formula & space group & case & theory & remark & result & experiment \\
\hline
gallium monoselenide & Fm-3m & - & SevenNet-l3i5 (machine-learned potential) & - & ΔHf -0.35 eV/atom & GaSe (P-6m2): formation enthalpy -159 kJ/mol (298 K) \\
Hf3ZrO8 & P-1 & - & DFT-r2SCAN & - & ΔHf -3.78 eV/atom & - \\
K2CaCl4 & I4/mmm & - & TPSS & - & ΔHf -2.19 eV/atom & - \\
Pb3CdSe2Te2 & R-3m & (11-20) in-plane biaxial strain of +0.75% & B3PW91 & - & computed band gap Eg 1.38 eV & - \\
PuGa & I4/mmm & under uniaxial strain of +2.25% in the [110] direction & PBEsol+SOC & - & density of states within about 0.2 eV of the Fermi energy 2.205 states/eV per atom; maximum local spin moment 4.825 μB; maximum magnitude of the site-projected orbital moment 2.068 μB & - \\
Ba2SbBr & R-3m & - & DFT (LDA) & doubtful & hole eff. mass (directional harmonic avg.) 0.561 m_e & - \\
GdAgSe2 & I41md & - & MACE-MPA-0 (machine-learned potential) & - & atomic volume 25.5 Å³ per atom & - \\
In2Al2PAs3 & Cmmm & - & DFT-r2SCAN & doubtful & absorption index k at 589 nm 1.147 & - \\
AgMnSe2 & R3m & - & RPA@PBEsol & doubtful: it includes the strain energy of another functional's geometry & ΔHf -0.39 eV/atom & - \\
W3CAs & Cmcm & - & DFT-r2SCAN & - & ΔHf 0.22 eV/atom & - \\
TiPtIn & P63/mmc & - & PET-MAD-S 1.6 (machine-learned potential) & - & atomic volume 17.3 Å³ per atom & - \\
MgNbCu4 & F-43m & at the lattice parameters of MgHfCu4 & DFT-r2SCAN & - & density of states within about 0.2 eV of the Fermi energy 0.760 states/eV per atom & - \\
Y12TlSn3 & P4/mmm & - & DFT-HSE06 & doubtful: it includes the strain energy of another functional's geometry & ΔHf -0.39 eV/atom & - \\
BaCaTi2O6 & Amm2 & (010) in-plane biaxial strain of -3% & DFT-PBEsol & - & hole eff. mass (directional harmonic avg.) 1.185 m_e; energy difference ΔE with respect to the unstrained lattice 24.68 meV/atom; average in-plane stress (σxx + σyy)/2 (tensile > 0) -11.33 GPa & - \\
Fe5Si & P4/mmm & - & DFT (LDA) & - & magnetization M 1.80 μ_B/atom & - \\
WNi8 & I4/mmm & - & N12 & - & density of states within about 0.2 eV of the Fermi energy 1.123 states/eV per atom & - \\